Calculated properties

With HSE, we obtain for O2SYb2 in P-3m1, no. 164 a lattice constant a of 3.691 Å, a lattice constant c of 6.462 Å, a density of 8.932 g/cm³, a mean distance to the nearest neighbour of 2.325 Å and a mean distance from S to its 6 nearest neighbours of 2.814 Å. Experimentally, it has a = 3.723, c = 6.503 Å (La2O3 type) and a density of 8.69 g/cm³ (X-ray).
Calculations on W_U in hexagonal N3U2 (sublattice concentration 1/12) with GGA-PBEsol yield a lattice constant a of 3.640 Å, a lattice constant c of 5.731 Å, a mean distance from the doped site to its 7 nearest neighbours of 2.427 Å and a change in volume per atom of 0.044 %.
Calculations on S_Br in Br2Po2Th in C2/m, no. 12 (sublattice concentration 1/12) with GGA-PBEsol yield a lattice constant a of 7.198 Å, a lattice constant b of 14.46 Å, a lattice constant c of 7.390 Å, a mean distance from the doped site to its 2 nearest neighbours of 2.625 Å and a change in volume per atom of -0.848 %.
With r²SCAN, we obtain for Ba3Pb5 in Cmcm a lattice constant a of 11.30 Å, a lattice constant b of 9.241 Å and a lattice constant c of 11.45 Å. In the lab, Ba3Pb5 (Cmcm) shows a = 11.154, b = 9.053, c = 11.38 Å (on the paper's own axes).
With r²SCAN, we obtain for Mn substituting for Ni (site 1 of 2) in RhNi3Al4 in P4/mmm (1 in 12) a lattice constant a of 5.772 Å, a lattice constant c of 2.922 Å, a mean distance from the doped site to its 8 nearest neighbours of 2.461 Å and a change in volume per atom of 0.046 %.
Calculations on Cu10Ga13Sc2Si in Cm, no. 8 with r²SCAN yield a lattice constant a of 9.776 Å, a lattice constant b of 8.723 Å and a lattice constant c of 9.785 Å.
With r²SCAN, we obtain for Li substituting for W in WAl5 in P6322 (1 in 8) a lattice constant a of 4.870 Å, a lattice constant c of 8.889 Å, a mean distance from the doped site to its 12 nearest neighbours of 2.812 Å and a change in volume per atom of 0.670 %.
With r²SCAN, we obtain for Ba2SiS4 in P21/m a lattice constant a of 6.676 Å, a lattice constant b of 6.777 Å and a lattice constant c of 8.933 Å.
With r²SCAN, we obtain for Ru2SiW in P4/mmm, no. 123 a lattice constant a of 2.856 Å, a lattice constant c of 6.601 Å, a density of 12.77 g/cm³, a mean distance to the nearest neighbour of 2.546 Å and a shortest distance between two atoms of 2.479 Å.
With GGA-PBEsol, we obtain for P_S (8-fold site) in NpS2 in P4/nmm, no. 129 (sublattice concentration 1/16) a lattice constant a of 3.834 Å, a lattice constant c of 7.531 Å, a mean distance from the doped site to its 8 nearest neighbours of 2.652 Å and a change in volume per atom of -0.153 %.
With HSE, we obtain for CdHgTe5Zn3 in Cm, no. 8 a lattice constant a of 7.722 Å, a lattice constant b of 4.458 Å and a lattice constant c of 18.47 Å.
Calculations on B8 BaO with HSE yield a lattice constant a of 3.782 Å, a lattice constant c of 6.595 Å, a density of 6.234 g/cm³, a mean distance to the nearest neighbour of 2.736 Å and a shortest distance between two atoms of 2.736 Å. As measured, BaO (rock salt, Fm-3m) has a density of 5.992 g/cm³ (298 K, X-ray density).
Calculations on Co3Mn2Ni3 in P4mm, no. 99 with r²SCAN yield a lattice constant a of 3.542 Å and a lattice constant c of 7.287 Å.
Calculations on Pt_Pd in PPdSc in P31m, no. 157 (sublattice concentration 1/9) with r²SCAN yield a lattice constant a of 6.598 Å, a lattice constant c of 3.783 Å, a mean distance from the doped site to its 12 nearest neighbours of 2.831 Å and a change in volume per atom of 0.041 %.
With r²SCAN, we obtain for In6Mg2Sr in Immm, no. 71 a lattice constant a of 4.552 Å, a lattice constant b of 8.087 Å, a lattice constant c of 13.49 Å, a density of 5.519 g/cm³, a mean distance to the nearest neighbour of 2.951 Å and a shortest distance between two atoms of 2.853 Å.
Calculations on Fr2GeP2 in Ibam, no. 72 with HSE yield a lattice constant a of 7.746 Å, a lattice constant b of 14.62 Å and a lattice constant c of 6.424 Å.
Calculations on Ge substituting for Al in BaSr2AlO4F in I4/mcm (1 in 4) with r²SCAN yield a lattice constant a of 6.916 Å, a lattice constant c of 11.33 Å, a mean distance from the doped site to its 4 nearest neighbours of 1.922 Å and a change in volume per atom of 1.581 %.
With r²SCAN, we obtain for La_Sr in BaOSr2 in Fd-3m, no. 227 (sublattice concentration 1/16) a lattice constant a of 11.16 Å, a mean distance from the doped site to its 2 nearest neighbours of 2.262 Å and a change in volume per atom of 0.708 %.
With r²SCAN, we obtain for Bi_Te (site 2 of 5) in AlGa3SeTe5 in Cm, no. 8 (sublattice concentration 1/15) a lattice constant a of 13.92 Å, a lattice constant b of 4.145 Å, a lattice constant c of 12.19 Å, a mean distance from the doped site to its 3 nearest neighbours of 2.711 Å and a change in volume per atom of 0.098 %.
With r²SCAN, we obtain for N7Nb2Ta3V2 in P3m1, no. 156 a lattice constant a of 2.897 Å and a lattice constant c of 19.67 Å.
Calculations on Au_Al (site 5 of 5) in Al3Ti in I4/mmm, no. 139 (doped with 8.33% gold) with r²SCAN yield a lattice constant a of 3.865 Å, a lattice constant c of 33.56 Å, a mean distance from the doped site to its 12 nearest neighbours of 2.824 Å and a change in volume per atom of 0.510 %.
With r²SCAN, we obtain for Ir2Ti3W in P4/mmm, no. 123 a lattice constant a of 3.124 Å, a lattice constant c of 9.323 Å, a density of 12.99 g/cm³, a mean distance to the nearest neighbour of 2.679 Å and a shortest distance between two atoms of 2.669 Å.
Calculations on Ni13Ti3 in P-6m2, no. 187 with GGA-PBEsol yield a lattice constant a of 5.003 Å and a lattice constant c of 8.161 Å.
Calculations on F_O (site 2 of 2) in Ca5CoO6 in C2/m, no. 12 (sublattice concentration 1/18) with r²SCAN yield a lattice constant a of 5.771 Å, a lattice constant b of 10.01 Å, a lattice constant c of 5.757 Å, a mean distance from the doped site to its 6 nearest neighbours of 2.464 Å and a change in volume per atom of 0.680 %.